compound  symmetry  system  method  remark  result  experiment
VSe  No. 62  -  HSE06  -  density of states within about 0.4 eV of the Fermi level 0.447 states/eV per atom  -
InAl2P3  I-4m2  -1% biaxial strain in the (001) plane  PET-OMat-S (machine-learned potential)  -  volume 22 Å³/atom  -
LiRb4H5  No. 166  -  HSE06  -  formation energy -0.1 eV/atom  -
TlAgTe  No. 63  -  r2SCAN  -  volume 29 Å³/atom  TlAgTe (Pnma): volume = 27.44 Å³/atom (diffraction)
PbSrSSe  No. 160  -  HSE06  -  calculated band gap 2.3 eV  -
BiSbS2Te  No. 10  -  optB86b-vdW  doubtful: the cell and its end members may not have kept one structure  energy of mixing from Bi2S2Te and Sb2S2Te in the R-3m structure 0.308 meV/atom  -
PbK2STe  No. 11  -  r2SCAN  -  hole mass (harmonic mean over directions) 0.688 m_e; highest zone-centre vibration of the computed cell 289.6 cm⁻¹  -
AlMnH6  No. 148  -  PET-OMat-S (machine-learned potential)  -  bulk modulus 20 GPa  -
MoZrS4  No. 59  -  r2SCAN+D3(BJ)  -  longest distance from Mo to its first shell of neighbours 2.447 Å  -
Lu3GeS2  No. 164  -  PBEsol  -  bulk modulus 87 GPa  -
In4Al3GaO12  P-1  -  r2SCAN  -  lowest optical phonon at the zone centre (negative if imaginary) 98.12 cm⁻¹  -
Zn4RuMn  No. 123  -  HSE06  doubtful: the cell isn't fully relaxed  volume 15 Å³/atom  -
AgCuBa2N  No. 123  -  r2SCAN  -  calculated band gap 0.0 eV  -
CuNiSr2Sb2  No. 187  -  PBEsol  -  volume 25 Å³/atom  -
PtSi2  No. 58  -  r2SCAN+rVV10  -  formation energy -0.4 eV/atom  -
IrRu2  Immm  -  MACE-MPA-0 (machine-learned potential)  -  volume 14 Å³/atom  -
GeO2  No. 205  -  HISS+SOC  -  volume 8 Å³/atom  GeO2 (P42/mnm): volume = 9.26 Å³/atom (diffraction)
CdIn2SiN4  I-42m  at 15 GPa  PBEsol  -  calculated smallest direct gap 1.209 eV  -
ZnPd2V  No. 123  -  PET-OMAD-S (machine-learned potential)  -  lowest optical phonon at the zone centre (negative if imaginary) 111.6 cm⁻¹  -
Mg4STe3  No. 8  (001) in-plane biaxial strain of -2%  r2SCAN  -  energy relative to the unstrained cell 4.148 meV/atom; mean in-plane stress, positive in tension -1.095 GPa  -
TaVSn2  Imm2  -  r2SCAN  -  density 9.054 g/cm³; mean distance to the nearest neighbour 2.790 Å; lattice constant a 9.466 Å; lattice constant b 9.720 Å; lattice constant c 5.613 Å; mean distance from V to its 10 nearest neighbours 2.824 Å  -
NiTiSi4  No. 166  -  MS0  -  formation energy -0.2 eV/atom  -
LaSr2NaSe4  No. 10  fixed NaSr2LaS4 cell  mBJ  -  calculated band gap 2.1 eV  -
CuNbTi2  No. 225  -  r2SCAN+SOC  -  volume 16 Å³/atom  -
ICl  No. 63  -  optB88-vdW  doubtful: it relaxed to a cell whose proportions differ from the given one's by over 8%  lowest optical phonon at the zone centre (negative if imaginary) 48.55 cm⁻¹  -
BeZn4SSe4  R3m  -  PBEsol  -  volume 21 Å³/atom  -
CoFe2Ge  No. 123  fixed Fe2SiGe cell  HSE06  -  calculated band gap 0.0 eV  -
In2Al2AsSb3  P-4m2  -  TPSS  doubtful: the gap is so narrow that the bands may be inverted  electron effective mass 0.03 m_e  -
Li5AgSb2O8  P-4  -  PBEsol  doubtful: the cell and its end members may not have kept one structure  energy of mixing from Ag3SbO4 and Li3SbO4 in the P-43n structure 12.02 meV/atom  -
AgTi3  No. 223  (001) in-plane biaxial strain of -1%  EAM (force field)  -  lowest optical phonon at the zone centre (negative if imaginary) 66.78 cm⁻¹  -
MgCdSe2  P-4m2  -  PET-MAD-S 1.6 (machine-learned potential)  -  volume 27 Å³/atom  -
ZnSe  -  under uniaxial strain of -3% in the [001] direction  Stillinger-Weber (force field)  -  volume 23 Å³/atom  unstrained ZnSe (F-43m): volume = 22.55 Å³/atom (diffraction)